* Ti2ZnSn (Pmmm): PBE (remark: without LO-TO splitting) highest zone-center phonon frequency 255 cm-1
* CdInGaO4 (Imma), -2.25% biaxial strain in the (100) plane, other dimensions held: HSE06@PBE calculated band gap 2.63 eV
* HfVCN (R3m): PBE volume 10.5 Å³/atom
* Ta2O5 (Pmmn): PBE calculated band gap 2.30 eV; vs experimental value: Ta2O5 (phase not stated): band gap 4.1 eV (approximate value)
* SnO2 (I4_1/amd), on the lattice of TiO2: WC calculated band gap 3.28 eV; vs experimental value: unstrained SnO2 (rutile, P42/mnm): band gap 3.5 eV
* S (P3_221): PBEsol lowest optical phonon at the zone centre (negative if imaginary) 109.6 cm⁻¹
* HfZr2VN4 (P4mm): PBE density of states within about 0.2 eV of the Fermi level 0.495 states/eV per atom, spin polarisation near the Fermi level 31.83 %, largest spin moment on one atom 1.540 μB
* ordered SnS1.25Se0.75, two-dimensional crystal: PBEsol lattice constant a 3.706 Å, lattice constant b 12.81 Å, mean distance to the nearest neighbour 2.601 Å, height between the outermost atoms 3.298 Å
* K2ZrWCl6 (P-3m1): PBE mean electron effective mass 0.09 m_e
* BaMo6S8 (R-3), +1.6% biaxial strain in the (0001) plane: PBEsol energy relative to the unstrained cell 3.653 meV/atom, mean in-plane stress, positive in tension 1.854 GPa
* YGaAl2N4 (P3m1), -2% uniaxial strain along [0001]: PBE volume 12.6 Å³/atom
* ZrSi2 (Cmcm): PBE lattice constant a 3.705 Å, lattice constant b 14.80 Å, lattice constant c 3.677 Å, density 4.856 g/cm³, mean distance to the nearest neighbour 2.584 Å, shortest distance from Zr to its first shell of neighbours 2.722 Å; vs experimental value: a = 3.698, b = 14.761, c = 3.665 Å (X-ray powder diffraction, on the paper's own axes), density 4.88 g/cm³ (orthorhombic)
* ordered Ge0.75Si0.25O2 (P2), +1% biaxial strain in the (001) plane: r2SCAN volume 8.9 Å³/atom
* LaYGeI2, two-dimensional crystal, +0.75% biaxial strain in its plane: PW91+SOC (remark: doubtful) electron affinity 4.50 eV
* BaTiO3 (Pm-3m), on the lattice of SrTiO3: PBE (remark: doubtful) hole mass (harmonic mean over directions) 1.133 m_e
* ordered Na0.5Li0.5TaO3 (R3): MACE-MPA-0 (machine-learned potential) elastic constant C44 65.35 GPa, Poisson's ratio (Hill average) 0.222, longitudinal speed of sound in a polycrystal 5.347 km/s, transverse speed of sound in a polycrystal 3.197 km/s, elastic Debye temperature 463.8 K
* MnFeIn4O8 (F-43m), -1% biaxial strain in the (001) plane: PBEsol (remark: not the ground state) volume 12.9 Å³/atom
* ordered In0.5Ga0.5O (P4mm): LDA (remark: doubtful: it includes the strain energy of another functional's geometry) formation energy -1.22 eV/atom
* TiVGeSi3 (C2): PBE volume 13.9 Å³/atom
* ordered Sr0.5Ba0.5ZrO3 (P4/mmm): PBEsol mean electron effective mass 0.49 m_e
* ordered VSe0.5S0.5 (C2/m): PBEsol volume 14.0 Å³/atom
* FeB-type TiSi (Pnma), +1.6% uniaxial strain along [010], other dimensions held: LAK density of states within about 0.2 eV of the Fermi level 0.264 states/eV per atom
* MoTi3Ge4 (R3): PBE density of states within about 0.2 eV of the Fermi level 0.761 states/eV per atom
* Fe2GaP (P2_1), +4.5% biaxial strain in the (001) plane, other dimensions held: PBEsol density of states within about 0.2 eV of the Fermi level 0.745 states/eV per atom, spin polarisation near the Fermi level -69.53 %, largest spin moment on one atom 1.209 μB, energy relative to the unstrained cell 47.03 meV/atom, mean in-plane stress, positive in tension 13.24 GPa
* InAl3P4 (Pm), at 0.5 GPa: HSE06@PBE calculated band gap 2.26 eV
* Ti2NbWCo8 (Pmm2): PBEsol longest distance from W to its first shell of neighbours 2.855 Å
* ordered Si0.625Ge0.375 (P-43m): r2SCAN volume 21.1 Å³/atom
* ordered Ge0.2Si0.8 (R3m): PBE mean electron effective mass 0.27 m_e
* GaB5N3Sb3 (P-6m2): rev-vdW-DF2 formation energy 1.20 eV/atom
* PdTeSe (P3m1), -1.5% biaxial strain in the (0001) plane: PBE+D3(BJ) density of states within about 0.2 eV of the Fermi level 0.469 states/eV per atom, energy relative to the unstrained cell 3.788 meV/atom, mean in-plane stress, positive in tension -1.890 GPa
* Pd5CdAs (P4/mmm), -2.25% uniaxial strain along [001], other dimensions held: MACE-MPA-0 (machine-learned potential) energy relative to the unstrained cell 5.368 meV/atom, uniaxial stress, positive in tension -4.696 GPa
* WTi2SnS8 (C2/m), +2% uniaxial strain along [001], other dimensions held: PBE density of states within about 0.4 eV of the Fermi level 0.386 states/eV per atom, energy relative to the unstrained cell 1.542 meV/atom, uniaxial stress, positive in tension 1.413 GPa